crystal  space group  case  functional  remark  valence band maximum below the vacuum level [eV]  measured
γ-yttrium disilicate  -  (010) slab, 5.4 Å slab  AM05  -  5.86  -
trigonal In2NAs  P3m1  (11-20) slab, 3.9 Å slab  revPBE  -  4.87  -
rhombohedral Mg2AsCl  R3m  (11-20) slab, 6.5 Å slab  GGA-PBEsol  -  4.63  -
rhombohedral MgAu2TiGe2  R3m  (11-20) slab, 4.3 Å slab  RPBE  -  4.37  -
trigonal ordered Sc0.25Al0.75N  P3m1  (11-20) slab, 4.8 Å slab  r²SCAN  -  4.88  -
orthorhombic potassium trisulfide (K2S3)  Cmc2_1  (100) slab, 10.7 Å slab  PBE0@PBE  -  5.80  -
trigonal Al3As2Sb  P3m1  (11-20) slab, 4.2 Å slab  GGA-PBE  -  5.44  -
orthorhombic silica (SiO2)  Pna2_1  (100) slab, 10.3 Å slab  HSE06@PBE  -  8.31  SiO2 (amorphous): ionisation energy = 9.4 eV
Na2HCl  -  (11-20)-oriented film, film thickness ~7 Å, {110}-oriented with respect to the parent cubic axes  SCAN  -  5.04  -
Rb2CaH4  -  (001)-oriented film, thickness t ≈ 15 Å  HSE06  -  4.76  -
WSSe  -  2D sheet  GGA-PBEsol  doubtful  5.11  -
monoclinic zirconia  -  (010) slab, 7.8 Å slab  GGA-PBEsol  -  3.67  -
orthorhombic ordered W0.5Mo0.5O3  Pmc2_1  2D sheet, 1-layer-thick film  LAK  doubtful  9.11  -
orthorhombic Ga2AlAs3  Imm2  (010) slab, 6.0 Å slab  GGA-PBE  -  5.19  -
monoclinic Sn2GeSSe5  Cm  2D sheet, 3-layer-thick film  PBEsol+D3(BJ)  doubtful  5.82  -
Cd3Hg2S4Se  R3m  (11-20) surface, 4.2 Å film  GGA-PBE  -  5.77  -
hexagonal AgAuIn2O4  P-6m2  (11-20) slab, 8.2 Å slab  r²SCAN  -  4.53  -
wurtzite CdS  P63mc  (11-20) surface, 4.2 Å film  HSE06@PBE  -  6.85  CdS (P63mc): ionisation energy = 7.26 eV (photoemission)
zinc-blende GaAs  F-43m  (110) surface, 10.2 Å film  SCAN  -  5.15  ionisation energy = 5.5 eV (zinc blende, single crystal, (110) face, cleaved in UHV)
monoclinic In6Te2Se3S  Cm  2D sheet, 1-layer-thick film  PBE+D3  doubtful  5.56  -
orthorhombic VNbO4  Imm2  (100) slab, 3.9 Å slab  GGA-PBEsol  -  3.98  -
alpha-quartz-type beryllium fluoride  -  (0001) slab, 5.3 Å slab  HSE06@PBE  -  11.45  -
rhombohedral InGaO3  R-3  (0001) slab, 4.7 Å slab  GGA-PBEsol  -  5.34  -
monoclinic ordered W0.5Mo0.5S2  Cm  2D sheet, 2-layer-thick film  PBE0@PBE  doubtful  5.93  -
monoclinic WMoS2Te2  Cm  2D sheet, 2-layer-thick film  r2SCAN+D3(BJ)  -  5.14  -
trigonal HfSSe  P3m1  2D sheet, 3-layer-thick film  GGA-PBE  -  5.69  -
trigonal InGa2AsSb2  P3m1  (11-20) slab, 6.5 Å slab  GGA-PBEsol  -  4.73  -
rhombohedral WTeO6  R-3  (10-10) slab, 7.3 Å slab  HSEsol  -  9.09  -
orthorhombic silver indium sulfide (AgInS2)  Pna2_1  (010) slab, 8.2 Å slab  GGA-PBEsol  -  5.86  -
rhombohedral ordered In0.5Ga0.5Se  R3m  2D sheet, 1-layer-thick film  optB88-vdW  doubtful  6.17  -
monoclinic LiCoF4  P2_1/c  (010) slab, 9.6 Å slab  r2SCAN+rVV10  not the ground state  8.39  -
monoclinic ordered SiAs0.5P0.5  Cm  2D sheet, 1-layer-thick film  HSE06@PBE  doubtful  6.01  -